Calculated properties

In experiments on Bi2O2Se (I4/mmm), a = 3.88, c = 12.16 Å (tetragonal layered). When Bi2O2Se (I4/mmm) is calculated with r2SCAN meta-GGA, the unit-cell edge length a is 3.897 Å, the cell parameter along the c axis is 12.29 Å, the D_calc is 9.416 g/cm³, the mean distance to the closest neighbouring atom is 2.516 Å and the shortest interatomic distance d_min is 2.321 Å.
We ran PBE+D3(BJ) on ZnCuAl4O8 (F-43m) (remark: doubtful: it includes the strain energy of another functional's geometry) and found that its E_mix (ref. CuAl2O4 and ZnAl2O4, both I41/amd) is 1.805 meV per atom.
We ran DFT (PBEsol) on LaSi2NbO8 (I-4m2) and found that its ΔHf is -2.78 eV/atom.
We ran r2SCAN meta-GGA on the (001) Si surface (film thickness: 12.2 Å, termination: H) and found that its E_surf with the bulk solid and H2 molecules as reference states is 0.520 J m⁻².
When ordered MgSe0.75Te0.25 (Cm, #8) is calculated with DFT (PBEsol), the calculated smallest valence-to-conduction band gap at the same k-point is 1.943 eV.
When the (111) vacancy-ordered double perovskite Cl6Cs2Te surface (film thickness 6.0 Å) is calculated with DFT (PBEsol), the VBM depth below vacuum is 6.06 eV.
When ordered Cs0.5K0.5Cl (Cmcm, #63) is calculated with DFT-LDA, the me* is 0.43 mₑ.
When CHfOZr (R3m, #160) is calculated with r2SCAN meta-GGA (remark: doubtful: it includes the strain energy of another functional's geometry), the ΔHf is -1.96 eV/atom.
When the (100) Ge2Si4W3 surface (C2/m, #12) (film thickness 11.9 Å) is calculated with DFT (PBEsol), the density of states within about 0.2 eV of the Fermi energy is 0.352 states/eV per atom.
We ran MACE-MPA-0 (machine-learned potential) on ScVGe4 (F222) and found that its isotropic shear modulus μ (Hill approximation) is 72.92 GPa and its Hill-averaged Young's modulus is 181.5 GPa.
When CTaW (P3m1, #156) is calculated with DFT (PBEsol), the density of states within about 0.2 eV of the Fermi energy is 0.325 states/eV per atom, the Fermi velocity averaged over the Fermi surface is 6.785 10⁵ m/s, the isotropic shear modulus μ (Hill approximation) is 174.5 GPa, the Hill-averaged Young's modulus is 439.0 GPa, the elastic modulus C11 is 543.5 GPa and the elastic modulus C12 is 147.3 GPa.
When the (110) inverse Heusler AlCoMn2 surface (film thickness 4.0 Å) is calculated with DFT (PBEsol), the electron work function is 4.29 eV.
When As3Li4PZn4 (P-43m, #215) is calculated with MACE-MPA-0 (machine-learned potential), the ΔHf is -0.53 eV/atom.
We ran PBE0@PBE on the (100) alpha-F2HK surface (I4/mcm, #140) (film thickness 11.2 Å) and found that its VBM depth below vacuum is 10.46 eV.
We ran DFT (PBE) on the (10-11) BeF2 surface (P6222, #180) (film thickness 10.0 Å) (remark: doubtful: it includes the strain energy of another functional's geometry) and found that its surface energy is 0.68 J m⁻².
We ran r2SCAN meta-GGA on a neutral Al-on-As antisite (Al_As) (site 6 of 6) in AlAs6Ga3In2 (P1, #1) (24-atom host supercell, chemical potentials taken from the elemental phases) and found that its formation energy E_f is 3.22 eV.
When the (100) Ge2NiTi surface (Pmn21, #31) (film thickness 7.7 Å) is calculated with DFT-LDA, the electron work function is 4.56 eV.
We ran r2SCAN meta-GGA on the (100) O6SnSr2Zr surface (P4/mbm, #127) (film thickness 11.6 Å) and found that its surface energy is 1.30 J m⁻².
When the (010) AlAs3Ga2 surface (Imm2, #44) (film thickness 18.1 Å) is calculated with SevenNet-l3i5 (machine-learned potential), the surface energy is 0.53 J m⁻².
We ran DFT-LDA on In3Al3P3Sb2As (P31m) and found that its E_mix (ref. InAlPAs and InAlPSb, both P3m1) is 1.230 meV per atom.
When a neutral native Mo interstitial (Mo_i) in MoNTi (P31m, #157) (simulation box of 27 atoms) is calculated with DFT-LDA, the density of states within about 0.4 eV of the Fermi energy is 0.552 states/eV per atom.
When Al6Ga3InP12Sc2 (P1, #1) is calculated with GFN1-xTB (tight binding), the isotropic shear modulus μ (Hill approximation) is 27.47 GPa, the Hill-averaged Young's modulus is 72.86 GPa, the highest Γ-point phonon frequency of the simulation cell is 452.2 cm^-1 and the E_mix (ref. InGaAl2P4 and ScGaAl2P4, both Pm) is -70.82 meV per atom.
We ran HSE06 hybrid DFT on a sheet of Cu2Bi2Al2S3Cl8 (P63/m) (2 layers) and found that its calculated Eg is 2.26 eV.
When Al2O3 (phase not stated) is measured, the mean surface energy is 0.905 J/m² (face). We ran DFT (PBE) on the (001) surface of theta-Al2O3 (C2/m) (11.0 Å film) and found that its surface energy is 1.41 J m⁻².